Simulation summary

| Formula | Symmetry | Functional | Result | lab value |
|---|---|---|---|---|
| Ba3Mn2Cd4Sb6 | C2/m | HISS | calculated HISS band gap 1.08 eV; calculated Eg^dir − Eg (HISS) 0.05 eV | - |
| orthorhombic CaSnSiS4 | Pnma | HISS | calculated HISS band gap 3.44 eV; calculated Eg^dir − Eg (HISS) 0.16 eV | - |
| Cu3AuB4Se8 | P-4 | HISS | calculated HISS band gap 2.82 eV | - |
| LiGaSi2N4 | Pc | HISS | calculated HISS band gap 6.33 eV; calculated Eg^dir − Eg (HISS) 0.24 eV | - |
| PbSeO4 | I41/a | HISS | calculated HISS band gap 5.18 eV; calculated Eg^dir − Eg (HISS) 0.22 eV | PbSeO4 (P21/c): band gap 4.3 eV (powder, diffuse reflectance) |
| chalcopyrite copper thiogallate | - | HISS | calculated HISS band gap 2.73 eV; calculated Eg^dir − Eg (HISS) 0.00 eV | band gap 2.5 eV (chalcopyrite, 298 K) |